compound & space group & case & functional & remark & top zone-centre optical mode [cm-1] & experiment \\
\hline
Ge1 Si1 & Pmma, orthorhombic & +2% (010) biaxial strain & Tersoff (force field) & without LO-TO splitting & 480 & Si0.5Ge0.5 (diamond-type random alloy, Fd-3m): highest zone-centre phonon 490 cm⁻¹ (film, 300 K, Raman scattering) \\